Within LDA, WTeO6 (P4/mmm) is found to have an electronic density of states near the Fermi level (within about 0.2 eV) of 0.060 states/eV per atom.
Co$_{2}$CO (P$\bar{6}$m2) was studied in MS2, where its electronic density of states near the Fermi level (within about 0.2 eV) equals 0.375 states/eV per atom, its avg. Fermi velocity v$_{F}$ equals 1.529 10⁵ m/s, its spin polarization near the Fermi level equals -67.33 % and its maximum local spin moment equals 1.196 μB.
In the lab, Ni (Fm-3m) shows an ordered moment of 0.62 μB (for Ni, neutron scattering). Within LDA, hexagonal close-packed Ni is found to have an electronic density of states near the Fermi level (within about 0.2 eV) of 2.097 states/eV per atom, a spin polarization near the Fermi level of -82.07 % and a maximum local spin moment of 0.618 μB.
Within GGA-PBEsol, AgSbSe2 (R-3m) (on the lattice of AgAsSe2) is found to have an electronic density of states near the Fermi level (within about 0.2 eV) of 0.200 states/eV per atom and an avg. Fermi velocity v$_{F}$ of 6.268 10⁵ m/s.
Within GGA-PBEsol, CaMnFeAs$_{2}$ (I$\bar{4}$m2) is found to have an electronic density of states near the Fermi level (within about 0.2 eV) of 0.671 states/eV per atom, a spin polarization near the Fermi level of -41.80 % and a maximum local spin moment of 2.162 μB.
Within GGA-PBEsol, MnFeNi$_{2}$ (Pmmm) (+1.2% shear deformation between [010] and [001]) (remark: not the ground state) is found to have an electronic density of states near the Fermi level (within about 0.2 eV) of 1.258 states/eV per atom, an avg. Fermi velocity v$_{F}$ of 2.233 10⁵ m/s, a spin polarization near the Fermi level of 39.05 %, a maximum local spin moment of 2.279 μB, an E$_{strained}$ − E$_{unstrained}$ of 0.713 meV atom⁻¹ and a τ$_{shear}$ of 1.795 GPa.
Experimentally, Co (cubic close-packed (fcc), nanocrystalline, Fm-3m) has an ordered moment of 1.8 μB (film, 21.6 nm, for Co, 300 K, SQUID magnetometry). face-centered cubic Co (uniaxial [111] strain of +0.75%) was studied in GGA-PBE, where its electronic density of states near the Fermi level (within about 0.2 eV) equals 1.194 states/eV per atom, its avg. Fermi velocity v$_{F}$ equals 3.666 10⁵ m/s, its spin polarization near the Fermi level equals -74.63 %, its maximum local spin moment equals 1.681 μB, its E$_{strained}$ − E$_{unstrained}$ equals 0.587 meV atom⁻¹ and its stress along the uniaxial loading direction (positive for tension) equals 2.532 GPa.
CoCuAl$_{2}$ (Cmme) (biaxial ε$_{∥}$ = +3%, (001) plane) was studied in RPBE, where its electronic density of states near the Fermi level (within about 0.2 eV) equals 0.139 states/eV per atom.
Within RPBE, NiGeS2 (P-3m1) (on the lattice of NiPtS2) is found to have an electronic density of states near the Fermi level (within about 0.2 eV) of 0.596 states/eV per atom and an avg. Fermi velocity v$_{F}$ of 4.499 10⁵ m/s.
Within vdW-DF-C09, Ta2W2CN (P2/m) is found to have an electronic density of states near the Fermi level (within about 0.2 eV) of 0.444 states/eV per atom.
WMo$_{2}$C$_{3}$ (P$\bar{6}$m2) (uniaxial [1$\bar{1}$00] strain of +1%) was studied in optB88-vdW, where its electronic density of states near the Fermi level (within about 0.2 eV) equals 0.202 states/eV per atom.
Within GGA-PBEsol, AuCuAl$_{4}$ (I422) (+2% axial strain along [001] at fixed cross-section) is found to have an electronic density of states near the Fermi level (within about 0.2 eV) of 0.353 states/eV per atom, an E$_{strained}$ − E$_{unstrained}$ of 3.782 meV atom⁻¹ and a stress along the uniaxial loading direction (positive for tension) of 3.759 GPa.